Computed values

strontium niobium oxide Sr2Nb2O7 [No. 36], -2.4% uniaxial strain parallel to [001] by DFT-HSE06 => calculated smallest direct gap 4.172 eV [lab value: unstrained Sr2Nb2O7 (layered perovskite, Cmc21): band gap = 4.0 eV]
ordered In0.25Ga0.75P0.25Sb0.75 [No. 156] by SevenNet-0 (machine-learned potential) (remark: without LO-TO splitting) => top optical phonon 317 cm⁻¹
Pd6BiAs [R-3m], +0.75% uniaxial strain along [0001] by MACE-MPA-0 (machine-learned potential) => energy relative to the unstrained cell 0.418 meV/atom, uniaxial stress, positive in tension 1.042 GPa
bismuth iron oxide BiFeO3 [No. 99] by LDA+U => net moment 0.00 μB per atom [lab value: BiFeO3 (perovskite): saturation moment per atom = 0.01 μB (in a saturating field, 5 K, weak ferromagnetism of canted antiferromagnet, epitaxial film, SQUID magnetometry)]
cesium indium bismuth bromide Cs2InBiBr6 [No. 225], (001)-plane biaxial strain: +2% by DFT-PBEsol => calculated band gap 0.53 eV
magnesium gold aluminum telluride Mg2AuAlTe4 [No. 121], constrained to the Mg2AgAlTe4 lattice by DD-r2SCANH => calculated smallest direct gap 2.226 eV
UPt2Sn intermetallic [No. 194], (0001)-plane biaxial strain: +1.6% by DFT-r2SCAN (remark: doubtful: the cell isn't fully relaxed) => calculated band gap 0.00 eV [lab value: unstrained UPt2Sn (ZrPt2Al type, P63/mmc): band gap = 0 eV (a metal, no gap)]
AlScHgSe2Te2 [No. 5] by MACE-MPA-0+D3(BJ) (machine-learned potential) => lowest optical phonon at the zone centre (negative if imaginary) 31.44 cm⁻¹
B7N5P2 [No. 119] by PET-MAD-S 1.6 (machine-learned potential) => energy of formation -0.69 eV per atom
Ti2Nb2IrCu intermetallic [No. 123] by PET-MAD-S 1.6 (machine-learned potential) (remark: doubtful: the cell is unstable against strain in DFT) => bulk modulus 155 GPa
Ti5Cr [Cmmm], +1.5% shear strain between [001] and [010] by DFT-PBEsol => density of states within about 0.2 eV of the Fermi level 1.296 states/eV per atom, energy relative to the unstrained cell 0.463 meV/atom, shear stress 0.649 GPa
Mn2Fe5Co3 intermetallic [No. 10] by DFT-PBEsol (remark: doubtful) => net moment 0.62 μB per atom
Ag3AsSe3 [No. 161], (0001)-plane biaxial strain: +0.75% by PET-MAD-S 1.6 (machine-learned potential) => volume 24.0 Å³ per atom [lab value: unstrained Ag3AsSe3 (R3c): volume = 23.06 Å³/atom (diffraction)]
Hg7Cu intermetallic [No. 139] by optB88-vdW => density of states within about 0.2 eV of the Fermi level 0.325 states/eV per atom
hafnium iron cobalt silicide HfFeCoSi [No. 93] by PET-OMat-S (machine-learned potential) => energy of formation -0.38 eV per atom
WRu2Co intermetallic [No. 25] by DFT-HSE06 => density of states within about 0.2 eV of the Fermi level 0.461 states/eV per atom